First-principles data

Formula, Space group, System, Method, Remark, Result, experiment
monoclinic ordered Sn0.25Ge0.75Se2, C2, "Ge-site Si (site 2 of 2), Si doping level: 8.33%", TM, -, computed widest gap near the Fermi level 1.892 eV; computed gap between filled and empty levels 1.892 eV, -
rhombohedral Al3PO7, R3m, -, DD-r2SCANH, -, computed widest gap near the Fermi level 9.517 eV; computed gap between filled and empty levels 9.517 eV, -
triclinic W2La2O9, P-1, "W-site Sn (6-fold site), on 1 of 4 sublattice sites", WC, doubtful, computed widest gap near the Fermi level 2.426 eV, -
monoclinic AlIn2F5, C2/c, "In-site Tl, on 1 of 8 sublattice sites", optB88-vdW, doubtful: it relaxed to a cell whose proportions differ from the given one's by over 8%, computed widest gap near the Fermi level 2.570 eV; computed gap between filled and empty levels 2.570 eV, -
monoclinic SnHgAg2S3Te, Cm, -, r2SCAN50, -, computed widest gap near the Fermi level 3.195 eV; computed gap between filled and empty levels 3.195 eV, -
tetragonal Th2NBiO, I-4m2, -, HSEsol, -, computed widest gap near the Fermi level 0.774 eV; computed gap between filled and empty levels 0.774 eV, -
rhombohedral Zn6MgO7, R3, "neutral H interstitial defect, supercell of 28 atoms", HSE06 hybrid DFT, -, computed widest gap near the Fermi level 2.464 eV; computed gap between filled and empty levels 0.000 eV, -
monoclinic ordered Ba2AuAs0.5P0.5, P2/m, -, HSE06 hybrid DFT, -, computed widest gap near the Fermi level 1.112 eV; computed gap between filled and empty levels 1.112 eV, -
tetragonal HfRb2ClBr5, I4mm, "neutral Br antisite on the Cl site, supercell of 36 atoms", TASK, -, computed widest gap near the Fermi level 4.414 eV; computed gap between filled and empty levels 4.414 eV, -
monoclinic Al4CdSb4S, Cm, -, HSE06 hybrid DFT, -, computed widest gap near the Fermi level 1.344 eV; computed gap between filled and empty levels 1.344 eV, -
Li4Ca3Si2N6, C2/m, "neutral N interstitial, 30-atom cell", DFT-LDA, doubtful, computed widest gap near the Fermi level 1.057 eV, -
rhombohedral KB2SbO6, R-3, "neutral interstitial O, supercell of 40 atoms", BLYP, -, computed widest gap near the Fermi level 3.271 eV; computed gap between filled and empty levels 3.271 eV, -
Y3Sc2AlPN5, P1, far pair, HSE06 hybrid DFT, -, computed widest gap near the Fermi level 1.410 eV; computed gap between filled and empty levels 1.410 eV, -
orthorhombic AlSiP3, Pnma, "P-site Sb (2-fold site), on 1 of 24 sublattice sites", CAM-B3LYP, -, computed widest gap near the Fermi level 3.225 eV; computed gap between filled and empty levels 3.225 eV, -
orthorhombic ordered Sc0.5Al0.5N, Pmc21, "Al-site Fe, on 1 of 8 sublattice sites", DFT (PBEsol), -, computed widest gap near the Fermi level 0.316 eV; computed gap between filled and empty levels 0.316 eV, -
Pt3TeS2Se3, -, two-dimensional structure, DFT (PBEsol), -, computed widest gap near the Fermi level 1.269 eV; computed gap between filled and empty levels 1.269 eV, -
monoclinic AsS2, P21, -, HSE06 hybrid DFT, -, computed widest gap near the Fermi level 2.063 eV; computed gap between filled and empty levels 2.063 eV, -
tetragonal ordered Mg0.5Hg0.25Zn0.25S, I-42m, "Zn-site Sb, on 1 of 5 sublattice sites", DFT (PBEsol), "doubtful: the moment doesn't fit the electron count, so bands are partly filled on this k-mesh", computed widest gap near the Fermi level 1.098 eV; computed gap between filled and empty levels 0.000 eV, -
orthorhombic ZnBeI4, I222, -, HSE06+D3, -, computed widest gap near the Fermi level 4.354 eV; computed gap between filled and empty levels 4.354 eV, -
orthorhombic ZnCdGeO4, I212121, "neutral interstitial Ge, supercell of 28 atoms", DD-RSH-CAM, -, computed widest gap near the Fermi level 2.345 eV; computed gap between filled and empty levels 2.345 eV, -
tetragonal ordered ZnS0.25Se0.75, P-4m2, "Se-site Te (site 2 of 2), on 1 of 12 sublattice sites", r2SCAN meta-GGA, -, computed widest gap near the Fermi level 1.871 eV; computed gap between filled and empty levels 1.871 eV, -
monoclinic ordered In0.25Al0.75P0.75As0.25, C2, -, HSE06 hybrid DFT, -, computed widest gap near the Fermi level 1.573 eV; computed gap between filled and empty levels 1.573 eV, -
famatinite-type In3GaAs4, I-42m, -, HSEsol, -, computed widest gap near the Fermi level 0.437 eV; computed gap between filled and empty levels 0.437 eV, "In0.75Ga0.25As (alloy, F-43m): band gap = 0.57 eV (12 K, band-to-band photoluminescence peak)"
trigonal Cd3Mg3STe5, P3m1, "Cd-site Ga (next to 3 S and 1 Te), on 1 of 12 sublattice sites", BEEF-vdW, "doubtful: the moment doesn't fit the electron count, so bands are partly filled on this k-mesh", computed widest gap near the Fermi level 0.357 eV; computed gap between filled and empty levels 0.000 eV, -